Simulation summary

At the DFT-r2SCAN level, Ta2FePd (space group No. 123) shows an optical absorption per unit volume of a small spherical particle in water between 400 and 700 nm of 14 μm²/μm³ and an optical absorption per unit volume of a small spherical particle in water between 700 and 1350 nm of 3.7 μm²/μm³.
According to DFT-r2SCAN, TaMoCo4 (space group F-43m) has a Curie temperature (Tc) of 1230 K, a mean-field transition temperature TMF of 1590 K, a Curie-Weiss temperature θCW of 1590 K and a bandwidth of the spin-wave dispersion of 607 meV.
According to DFT-r2SCAN, Ni2ZnP2 (space group No. 12) has an ε2 at 0.5 eV excluding the intraband (Drude) term of 23, an ε2 at 0.75 eV excluding the intraband (Drude) term of 17, an ε2 at 1 eV excluding the intraband (Drude) term of 17, an ε2 at 1.25 eV excluding the intraband (Drude) term of 14, an ε2 at 1.5 eV excluding the intraband (Drude) term of 16 and an ε2 at 2 eV excluding the intraband (Drude) term of 19.
At the DFT-r2SCAN level, delta1-LiZnPO4 shows a bulk elastic modulus of 58 GPa.
According to r2SCAN + SOC, CsSnAsBr6 (space group No. 149) has a r²SCAN bandgap including SOC of 2.42 eV.
At the DFT-r2SCAN level, YNiCu2 (space group No. 63) shows a g(EF) of 0.46 per eV per atom.
At the r2SCAN+U level, CaNiF4 (space group I4/mcm) shows a magnetization of 0.31 T.
According to r2SCAN+U, RbV(SO4)2 (space group No. 147) has an average Bader volume of Rb of 26.5 Å^3, an average Bader volume of V of 7.9 Å^3, an average Bader volume of S of 3.5 Å^3 and an average Bader volume of O of 15.5 Å^3.
At the DFT-r2SCAN level, TlIn2F4 (space group No. 1) shows an In 5p PDOS per atom integrated over occupied states of 0.8, an In 5p-band center vs. VBM (occupied states) of -3.96 eV, a F 2p PDOS per atom integrated over occupied states of 5.6 and a F 2p-band center vs. VBM (occupied states) of -4.74 eV.
According to DFT-r2SCAN, Sm2Mn3Cu9P7 (space group No. 174) has a Sm 5d PDOS per atom integrated over occupied states of 2.4, a centroid of the occupied Sm 5d PDOS (EF = 0) of -4.04 eV, a Mn 3d PDOS per atom integrated over occupied states of 5.6, a centroid of the occupied Mn 3d PDOS (EF = 0) of -3.56 eV, a Cu 3d PDOS per atom integrated over occupied states of 9.7 and a centroid of the occupied Cu 3d PDOS (EF = 0) of -3.93 eV.
At the DFT-r2SCAN level, HfPdPt (space group No. 107) shows a lightness in the CIE L*a*b* color space of 68, a CIE 1976 a* coordinate of 2, a CIELAB b* of 1 and a chroma (C*ab) of 2.
At the r2SCAN+rVV10 level, YTe3 (space group Cmcm) (remark: metallic, and in good metals electrons carry most of the heat) shows an electronic thermal conductivity at 300 K from the Wiedemann–Franz law (PBEsol+SOC) of 41 W/m-K, a B/G of 1.87, a longitudinal acoustic velocity of 3.48 km s⁻¹, a transverse speed of sound of 1.94 km s⁻¹, a Debye-averaged speed of sound of 2.16 km s⁻¹, a characteristic Debye temperature Θ of 207 K and a lower limit of lattice thermal conductivity of 0.42 W/m-K. As measured, it has a Debye temperature of 184 K (in the charge-density-wave state, from the low-temperature heat capacity, on a single crystal).